Simulation summary

| Crystal | Space group | System | measured | Functional | Remark | Average volume per atom [Å³/atom] |
|---|---|---|---|---|---|---|
| RbLi₂BrCl₂ | Immm, #71 | -1.6% uniaxial strain along [010] | - | r2SCAN+rVV10 | - | 23.8 |
| InGa₃PNBi₂ | Pmm2, #25 | - | - | PET-OMAD-S (machine-learned potential) | - | 23.0 |
| AgMnInTe₃ | Cm, #8 | spins parallel | - | PBEsol | - | 31.9 |
| C₅N₄ | R3c, #161 | +1% biaxial strain in the (11-20) plane | - | rev-vdW-DF2 | - | 14.3 |
| MnRh₂Ge₄ | P4/mmm, #123 | - | - | HSE06 | - | 14.7 |
| Fe₃CoN₄ | P4̄3m, #215 | +0.5% biaxial strain in the (001) plane | - | PBEsol | - | 9.2 |
| Ta7NbAu4 | I4mm | - | - | PET-OMat-S (machine-learned potential) | - | 17.9 |
| ordered Zr₀.₇₅Ti₀.₂₅O₂ | I4̄2m, #121 | - | - | PBEsol | - | 10.9 |
| C14 TiCr₂ | - | at 9 GPa | TiCr2 (P63/mmc) at ambient pressure: volume = 14.05 Å³/atom (diffraction) | HSE06 | - | 12.5 |
| Ba₆SSe₃Te₂ | C2/m, #12 | -1.6% biaxial strain in the (100) plane | - | PET-OMat-S+D3(BJ) (machine-learned potential) | - | 36.6 |
| Li2MgI4 | Cmmm | - | - | r2SCAN | - | 30.8 |
| Pb₂PdO₃ | Immm, #71 | - | - | PBEsol | - | 15.3 |
| MgAl₂GeO₆ | R3, #146 | - | - | rigid-ion Morse (force field) | - | 9.1 |
| CsCl-type TaRu | - | at 3 GPa | TaRu (Pm-3m) at ambient pressure: volume = 16.19 Å³/atom (diffraction) | AM05+SOC | - | 15.2 |
| Ni₅Cu₄In₂Sb | P3m1, #156 | - | - | MACE-MPA-0 (machine-learned potential) | - | 13.7 |
| PtSn₄S₈Se₂ | P3m1, #156 | - | - | rev-vdW-DF2 | - | 22.6 |
| Ba₂CuO₂F₂ | I4/mmm, #139 | at 4 GPa | - | PBEsol | - | 15.0 |
| α-oxygen | C2/m, #12 | -1% uniaxial strain along [010] | - | r2SCAN+D3(BJ) | doubtful: two programs disagree under rVV10 | 17.7 |
| Ti₂Co₃Cu₂ | R3m, #160 | - | - | r2SCAN | - | 12.7 |
| LaLuO₃ (lanthanum lutetium oxide) | P3m1, #156 | - | - | r2SCAN | - | 14.6 |
| ZrFe₂In₅ | I4/mmm, #139 | - | - | PET-OMat-S (machine-learned potential) | - | 19.7 |
| Ti3NbC2N2 | R3m | - | - | PBEsol | - | 9.9 |
| Cs₂MgBr₂Cl₂ | I4/mmm, #139 | - | - | PBEsol | - | 32.5 |
| TaPt₂Ni | I4/mmm, #139 | - | - | r2SCAN | - | 14.5 |
| Ti2Ni2SiGe | P21/m | at 8 GPa | - | PBEsol | - | 12.6 |
| Rb₂AlGaS₄ | C2, #5 | - | - | r2SCAN | - | 32.4 |
| CsCdGaP₂ | C2/m, #12 | - | - | r2SCAN | - | 28.5 |
| cubic copper(II) hexafluorozirconate | - | - | - | r2SCAN+D3(BJ) | - | 16.1 |
| ordered Hg₀.₆Zn₀.₄Se | Cm, #8 | +3% uniaxial strain along [100] | - | PBEsol | - | 26.4 |
| Rh₄NiPtAl₆ | P4/mmm, #123 | - | - | PET-OMat-S (machine-learned potential) | - | 13.5 |
| Hf2Zr2Al3 | P6/mmm | +2% biaxial strain in the (0001) plane | - | PBEsol | - | 19.6 |
| zircon-type scandium vanadate | - | -2.4% uniaxial strain along [001] | unstrained ScVO4 (I41/amd): volume = 11.72 Å³/atom (diffraction) | HSE06 | - | 11.6 |